## β-LiAsSe2 (010) surface, 10.8 Å slab
GGA-PBE results
E_vac − E_CBM: 4.26 eV

## orthorhombic ordered Si0.25Ge0.75 (010) surface [#44], 13.1 Å slab, dangling bonds saturated with H
DFT-LDA results
E_vac − E_CBM: 3.98 eV

## epsilon-gallium(II) telluride, nanosheet, 1-layer-thick film
PBE+D3(BJ) results
E_vac − E_CBM: 3.79 eV

## wurtzite cuprous chloride (11-20) surface [#186], 5.6 Å slab
GGA-PBEsol results
E_vac − E_CBM: 3.42 eV

## monoclinic ordered Sn0.5Ge0.5Se [#11], nanosheet, 2-layer slab
HSE06@PBE results
E_vac − E_CBM: 3.84 eV

## Sb2S3, sheet
RPBE results
E_vac − E_CBM: 4.11 eV

## trigonal B3AlN4 (11-20) surface [#156], 6.7 Å slab
GGA-PBEsol results
E_vac − E_CBM: 3.14 eV

## rhombohedral BiSbSTe2 [#160], nanosheet, 2-layer slab
PBEsol+D3 results
remark: doubtful
E_vac − E_CBM: 4.45 eV

## orthorhombic cadmium orthostannate (010) surface, 14.9 Å slab
HSE06@PBE results
E_vac − E_CBM: 5.22 eV

## tetradymite-type Sb2SeTe2 [#166], nanosheet, 3-layer slab
HSE results
E_vac − E_CBM: 4.34 eV

## alpha-SnSe [Pnma], sheet, 1 layer
rev-vdW-DF2 results
remark: doubtful: the k-points may have missed a band edge, or a crossing of bands
E_vac − E_CBM: 3.51 eV
experiment: SnSe (orthorhombic (GeS-type, Pnma)): electron affinity 4.03 eV ((100) face, photoemission plus optical absorption)

## rhombohedral ordered Mg0.5Zn0.5O (10-10) surface [#166], 3.5 Å slab
HSE06@PBE results
E_vac − E_CBM: 3.87 eV

## trigonal H2Cd2O2BrCl (11-20) surface [#156], 9.2 Å slab
PBE+D3 results
E_vac − E_CBM: 4.03 eV

## monoclinic aluminum trichloride [#12], nanosheet, 1-layer-thick film
r²SCAN+D3(BJ) results
E_vac − E_CBM: 1.90 eV

## hexagonal trisodium antimonide (0001) surface [#194], 14.2 Å slab
HSE results
E_vac − E_CBM: 2.04 eV
experiment: Na3Sb (P63/mmc): electron affinity 2.1 eV

## cadmium(II) selenide, film with its surfaces parallel to the (110) planes, thickness of about 8 Å, with substitution of the outermost Se by S
GGA-PBEsol results
E_vac − E_CBM: 4.90 eV

## monoclinic In4P2AsSb (010) surface [#8], 6.4 Å slab
GGA-PBEsol results
E_vac − E_CBM: 4.60 eV

## ZrNCl [R-3m], sheet, 2 layers
PBE+D3(BJ) results
E_vac − E_CBM: 4.75 eV

## tetragonal SiS2 [I-42d], (110) surface, 9.5 Å film
GGA-PBEsol results
E_vac − E_CBM: 4.31 eV

## cadmium(II) telluride (110) surface, 6.9 Å slab
HSE06@PBE results
E_vac − E_CBM: 3.43 eV
experiment: CdTe (zinc blende, F-43m): electron affinity 4.28 eV (300 K)

## orthorhombic ordered Cd0.5Hg0.5Te (110) surface [#26], 4.0 Å slab
PBEsol+D3(BJ) results
E_vac − E_CBM: 3.75 eV

## 3C-carborundum (110) surface [#216], 13.9 Å slab, dangling bonds saturated with H
r²SCAN results
E_vac − E_CBM: 3.25 eV

## ordered Sn0.75Ge0.25Se, nanosheet
HSE06@PBE results
remark: doubtful
E_vac − E_CBM: 3.24 eV

## rhombohedral BiSbTe3 [#160], nanosheet, 1-layer-thick film
PBE+D3(BJ) results
remark: doubtful
E_vac − E_CBM: 4.27 eV